r2SCAN gives PdPt2Te3Se3 (R3, no. 146) a DOS within ~0.4 eV of EF of 0.356 states/eV per atom, a Γ-point frequency of the computational cell's topmost phonon branch of 200.4 1/cm and a ΔE_mix vs. P3m1 PdTeSe and P3m1 PtTeSe of 4.175 meV per atom.
r2SCAN gives Ba2AuInO4 (P4/mmm, no. 123) (remark: doubtful: two programs disagree under PBEsol) a reciprocal of the direction-averaged inverse hole effective mass of 0.859 m0.
In the lab, MgSiP2 (I-42d) shows a band gap of 2.34 eV (chalcopyrite, UV-vis-NIR transmittance). HSE06 gives chalcopyrite magnesium silicon diphosphide a theoretical band gap Eg of 2.00 eV.
Experiment gives Mg2SiO4 (forsterite, Pnma) a refractive index of 1.66 (at 589 nm) and a size of the birefringence of 0.035 (at 589 nm). r2SCAN gives Mg2SiO4 (Fd-3m) a wavenumber of the lowest-lying optical phonon at the Brillouin zone centre (negative if imaginary) of 209.4 1/cm, a one-third of the trace of the high-frequency dielectric tensor of 2.901, an orientationally averaged refractive index in the long-wavelength limit of 1.703 and a Δn (ne − no) of 0.000.